DFT results

Experimentally, Os4LaSb12 (Im-3) has a = 9.303 Å (X-ray diffraction). filled skutterudite Os4LaSb12 was studied in HSE06+D3, where its unit-cell edge length a equals 9.180 Å.
When Os2Si3 (Pbcn) is measured, a = 11.094, b = 8.927, c = 5.551 Å (diffraction, on the paper's own axes). Within HSE06, Os2Si3 (osmium sesquisilicide) (space group Pbcn) is found to have a unit-cell edge length a of 11.129 Å, a b lattice parameter of 8.937 Å and a c of 5.569 Å.
In experiments on Sr3Cu2Sc2O5S2 (I4/mmm), a = 4.07, c = 26.02 Å (powder X-ray diffraction). Sr3Cu2Sc2O5S2 (space group I4/mmm) was studied in revPBE, where its unit-cell edge length a equals 4.118 Å and its c equals 26.525 Å.
Experiment gives Sc5Ga3 (P63/mcm) a = 8.067, c = 6.036 Å (Si3Mn5 type). Sc5Ga3 intermetallic (space group P63/mcm) was studied in r²SCAN, where its unit-cell edge length a equals 8.075 Å.